DFT results

revPBE run on Ga4SnS7 (#7) finished: a-axis length = 7.483 Å, lattice parameter b = 6.610 Å, unit-cell parameter c = 12.870 Å, beta = 105.39 degrees [experiment: a = 7.269, b = 6.361, c = 12.408 Å (293 K, X-ray diffraction, on the paper's own axes)]